Nb2C (P-3m1) (at 3 GPa) was studied in DFT-r2SCAN, where its mean atomic volume equals 13.9 Å^3/atom.
Experimentally, PbTe (Fm-3m) has a volume of 33.90 Å³/atom (diffraction). Within DFT-PBEsol, rock-salt PbTe (Fm-3m) is found to have a mean atomic volume of 33.3 Å^3/atom.